DFT results

At the HSE level, InCuAsO3I (space group P-1) shows a computed least direct gap of 2.19 eV and a computed band gap with spin-orbit coupling of 1.92 eV.
At the r²SCAN+rVV10 level, In2Li5SbTe2Se2S4 (space group P2) shows a computed least direct gap of 1.05 eV.
Experimentally, Ba2WO5 (Pnma) has a band gap of 3.9 eV (powder, UV-vis diffuse reflectance). According to HSE, Ba2WO5 (space group Pnma) has a computed least direct gap of 4.32 eV.
At the HSE level, MgS (space group F-43m) shows a computed least direct gap of 4.57 eV.
At the HSE level, ordered Mg0.5Zn0.5Se (space group Pna2_1) shows a computed least direct gap of 3.13 eV and a computed band gap with spin-orbit coupling of 2.99 eV.
At the HSE level, In2CdGeN4 (space group Pmn2_1) shows a computed least direct gap of 1.44 eV, a computed band gap with spin-orbit coupling of 1.44 eV, a density of 6.86 g/cm³ and an energy above competing phases of 63 meV/atom.
At the HSE level, Ba2CuTeO6 (space group I4/mmm) shows a computed least direct gap of 3.21 eV, a density of 6.87 g/cm³ and an energy above competing phases of 9 meV/atom.
At the HSE level, TaLi3Cs4As4 (space group I-42m) shows a computed least direct gap of 2.26 eV and a computed band gap with spin-orbit coupling of 1.76 eV.
At the HSE level, Sr3NaSbO6 (space group R-3c) shows a computed least direct gap of 5.04 eV.
Experiment gives ScYO3 (amorphous) a band gap of 6.0 eV (film). Experiment gives ScYO3 (perovskite, Pnma) a density of 4.931 g/cm³ (from unit-cell volume). According to HSE, ScYO3 (space group P6_3cm) has a computed least direct gap of 4.89 eV, a computed band gap with spin-orbit coupling of 4.88 eV, a density of 4.54 g/cm³ and an energy above competing phases of 26 meV/atom.
According to HSE, TaSrSbO6 (space group P312) has a computed least direct gap of 4.90 eV, a computed band gap with spin-orbit coupling of 4.78 eV, a density of 6.17 g/cm³ and an energy above competing phases of 45 meV/atom.
According to HSE06+D3, AlGeSe3 (space group R-3) has a computed least direct gap of 2.62 eV, a computed band gap with spin-orbit coupling of 2.23 eV, a density of 5.12 g/cm³ and an energy above competing phases of -9 meV/atom.
According to HSE, AgBaPO4 (space group P2_1/c) has a computed least direct gap of 4.40 eV.
According to HSE, Ba25Ra7O32 (space group P-6m2) has a computed least direct gap of 3.81 eV.
According to r²SCAN+U, spinel Ni2GeO4 has a computed least direct gap of 2.82 eV.
At the HSE level, InZn4Na3F12 (space group Pmc2_1) shows a computed least direct gap of 3.56 eV and a computed band gap with spin-orbit coupling of 3.44 eV.
At the HSE06+D3 level, Ge2As2S6ClF (space group Cm) shows a computed least direct gap of 2.92 eV, a computed band gap with spin-orbit coupling of 2.92 eV, a density of 2.95 g/cm³ and an energy above competing phases of 64 meV/atom.
At the HSE level, LaAs2P3 (space group P2_1/m) shows a computed least direct gap of 0.78 eV and a computed band gap with spin-orbit coupling of 0.09 eV.
According to HSE, Na2HgSiS4 (space group I-4) has a computed least direct gap of 3.51 eV and a computed band gap with spin-orbit coupling of 3.20 eV.
According to HSE, KNa2CuGe3Si (space group Pmn21) has a computed least direct gap of 1.21 eV and a computed band gap with spin-orbit coupling of 1.21 eV.
At the HSE level, MgBaPF (space group P4/nmm) shows a computed least direct gap of 2.46 eV and a computed band gap with spin-orbit coupling of 2.43 eV.
At the HSE level, Ga2BeO4 (space group R-3) shows a computed least direct gap of 4.99 eV, a computed band gap with spin-orbit coupling of 4.99 eV, a density of 4.52 g/cm³ and an energy above competing phases of -3 meV/atom.
At the HSE level, Y2Be2SiO7 (space group P21) shows a computed least direct gap of 6.51 eV.
According to HSE06+D3, KInS2 (space group C2/c) has a computed least direct gap of 3.32 eV, a computed band gap with spin-orbit coupling of 3.30 eV, a density of 3.39 g/cm³ and an energy above competing phases of 5 meV/atom.
At the HSE level, Bi3LiO8 (space group P2_1/c) shows a computed least direct gap of 1.07 eV.
At the r²SCAN level, Ba3N2 (space group Ia-3) (no spin) shows a computed least direct gap of 0.31 eV.
At the HSE level, Cd2SeS (space group I41/amd) shows a computed least direct gap of 1.51 eV and a computed band gap with spin-orbit coupling of 0.64 eV.
At the HSE level, Mo2Na2S3 (space group P-1) shows a computed least direct gap of 2.05 eV and a computed band gap with spin-orbit coupling of 1.93 eV.
At the HSE level, Ti3Lu2O7S2 (space group Cmc2_1) shows a computed least direct gap of 1.93 eV, a computed band gap with spin-orbit coupling of 1.84 eV, a density of 5.51 g/cm³ and an energy above competing phases of 44 meV/atom.
At the HSE level, Cu2LiPS4 (space group I-42m) shows a computed least direct gap of 2.97 eV, a density of 3.35 g/cm³ and an energy above competing phases of -4 meV/atom.
At the HSE level, AlSc2N3 (space group C2/m) shows a computed least direct gap of 2.11 eV.
At the HSE level, PaLuO4 (space group P4/mmm) shows a computed least direct gap of 4.25 eV and a density of 10.44 g/cm³.